{"compound": "orthorhombic ZnAsTe", "space_group": "Pmn21", "method": "HSE06", "remark": "doubtful: it includes the strain energy of another functional's geometry", "formation energy [eV/atom]": 0.0}
{"compound": "hexagonal TiS", "space_group": "P-62m", "method": "GFN1-xTB (tight binding)", "remark": "doubtful: it relaxed to a cell whose proportions differ from the given one's by over 8%", "volume [Å³/atom]": 19, "measured": "TiS (R-3m): volume = 14.86 Å³/atom (diffraction)"}
{"compound": "tetragonal Al3PAs2", "space_group": "I-4m2", "system": "at p = 3 GPa", "method": "HSEsol", "calculated smallest direct gap [eV]": 2.407}
{"compound": "orthorhombic TaHfMoC3", "space_group": "Imm2", "method": "PBEsol", "density of states within about 0.2 eV of the Fermi level [states/eV per atom]": 0.378, "shear modulus (Hill average) [GPa]": 205.7, "Young's modulus (Hill average) [GPa]": 506.7, "Drude plasma energy (mean over directions) [eV]": 5.666, "resistivity times mean free path, ρλ (mean over directions) [10⁻¹⁶ Ω m²]": 9.430, "Poisson's ratio (Hill average)": 0.232}